DFT results

Si3Ti2V (space group Amm2), (100) plane strained biaxially by +1.6% by PET-OMat-S (machine-learned potential) -> average volume per atom 14 Å^3/atom
ordered Mg0.8Hg0.2S (space group R3m) by r²SCAN -> average volume per atom 23 Å^3/atom
Sc2MnRu2Sn (space group P-3m1) by r²SCAN+rVV10 -> average volume per atom 17 Å^3/atom
Al2AuPdTa2 (space group C2/m) by mBEEF -> average volume per atom 15 Å^3/atom
ordered Ga0.25Al0.75 (space group Cmmm) by SCAN+rVV10 -> average volume per atom 16 Å^3/atom
YScAg4 (space group C2/m), +0.5% biaxial strain in the (010) plane by GGA-PBEsol -> average volume per atom 19 Å^3/atom
Al2Cs2P2S (space group C2/m) by r²SCAN -> average volume per atom 28 Å^3/atom
La6P4SeS (space group C2/m) by GGA-PBEsol -> average volume per atom 26 Å^3/atom
In2TaTi3 (space group P4/mmm), under an applied pressure of 10 GPa by r²SCAN+SOC -> average volume per atom 17 Å^3/atom
AgMgPtSc (space group F-43m) by r²SCAN-L -> average volume per atom 18 Å^3/atom
B2NiRh2Sc (space group Cccm) by HSE -> average volume per atom 12 Å^3/atom
Fe3Nb2Sn2 (space group R3m) by r²SCAN -> average volume per atom 16 Å^3/atom
15R-ZnS (space group R3m) by PET-OMAD-S (machine-learned potential) -> average volume per atom 19 Å^3/atom; vs expt.: volume = 19.85 Å³/atom (15-layer polytype, diffraction)
B2Li2SSeTe2 (space group C2) by GGA-PBEsol -> average volume per atom 19 Å^3/atom
1T-TiS2 (space group P-3m1) by rVV10 -> average volume per atom 20 Å^3/atom; vs expt.: volume = 18.96 Å³/atom (diffraction)
S2Sn (space group Pnnm) by r²SCAN -> average volume per atom 26 Å^3/atom